Calculations on Ta3NbC4 (No. 65) with DFT (PBE) yield a heat of formation of -0.64 eV atom⁻¹.
With DFT (PBEsol), we obtain for HfTa3Si4 (No. 6) (remark: doubtful: it includes the strain energy of another functional's geometry) a heat of formation of -0.57 eV atom⁻¹.
Calculations on GeZrO4 (Pc) with r2SCAN meta-GGA (remark: doubtful: it includes the strain energy of another functional's geometry) yield a heat of formation of -2.79 eV atom⁻¹.
Calculations on Pd3NiSi4 (R3) with DFT-LDA (remark: doubtful: it includes the strain energy of another functional's geometry) yield a heat of formation of -0.41 eV atom⁻¹.
Calculations on AgGaOS (P3m1) with MACE-MPA-0 (machine-learned potential) yield a heat of formation of -0.56 eV atom⁻¹.
With DFT (PBE), we obtain for SiS2 (silicon disulfide) (No. 5) (remark: doubtful: it includes the strain energy of another functional's geometry) a heat of formation of -0.48 eV atom⁻¹. In experiments on SiS2 (Ibam), the formation enthalpy is -250 kJ/mol (298 K, thermochemical tables).
Calculations on Al2NP (R3m) with rVV10 yield a heat of formation of -0.74 eV atom⁻¹.
With DFT (PBEsol), we obtain for SrCaHf2O6 (No. 99) a heat of formation of -3.40 eV atom⁻¹.